Calculated properties

At the PBE level, SnSi2O6 (C222) shows a maximum first-shell bond length around oxygen of 1.630 angstrom.
According to MACE-MPA-0 (machine-learned potential), cubic TaPt3 (Pm-3m, #221) has an atomic volume of 15.9 A^3/atom. When TaPt3 (Pmmn) is measured, the volume is 15.39 Å³/atom (diffraction).